DFT results

formula, space group, method, cell volume per atom [Å³/atom], experimental value
RbMg4P3, P4/mmm, r²SCAN+rVV10, 23.9, -
AlTiGe, "I4_1/amd, no. 141", r2SCAN meta-GGA, 15.7, -
LaScNi2Si2, P-3m1, r2SCAN meta-GGA, 17.6, -
Au4Pt2Ca, "I4/mmm, no. 139", r2SCAN meta-GGA, 18.6, -
SnAs2S6, "R3, no. 146", r²SCAN+rVV10, 24.1, -
HfSeI, "P4_2/mmc, no. 131", rev-vdW-DF2, 27.1, -
CrPSe3, "C2/m, no. 12", r²SCAN+rVV10, 22.0, -
Zn3CoFe8O16, P-4m2, r2SCAN meta-GGA, 10.6, -
CuCl2, P-1, r²SCAN+rVV10, 20.4, CuCl2 (C2/m): volume 21.92 Å³/atom (diffraction)
Co8Pt3, C2/m, r2SCAN meta-GGA, 12.2, -
Nb2MnBa3O9, "P-3m1, no. 164", r2SCAN meta-GGA, 14.0, volume 13.93 Å³/atom (diffraction)
MoV3O6, "R3, no. 146", HSE06 hybrid DFT, 10.4, -
Co2Ba4O9, "P-3m1, no. 164", r2SCAN meta-GGA, 14.8, -
RuBa2LiO6, "Fm-3m, no. 225", r2SCAN meta-GGA, 13.1, -
MoLuO4, "P2/c, no. 13", HSE06 hybrid DFT, 11.7, -
Tl2SnP2S6, P-3m1, r²SCAN+rVV10, 24.1, -
InTe, "P6_3/mmc, no. 194", HSE06+D3, 33.9, InTe (Fm-3m): volume 29.22 Å³/atom (diffraction)
NiHf4P, "P4/mcc, no. 124", r2SCAN meta-GGA, 17.8, -
beta-V2Mg2O7, -, r2SCAN meta-GGA, 12.1, volume 12.13 Å³/atom (diffraction)
LiKS, "P6_3/mmc, no. 194", r2SCAN meta-GGA, 22.7, -
GaAlSe2, P-6m2, r²SCAN+rVV10, 24.8, -
tetragonal PbTeO3, -, r²SCANh, 17.2, PbTeO3 (C2/c): volume 17.79 Å³/atom (diffraction)
OsMg2H6, "Fm-3m, no. 225", r2SCAN meta-GGA, 8.2, -
Tb5Ru2Te2, Cmcm, r2SCAN meta-GGA, 26.0, -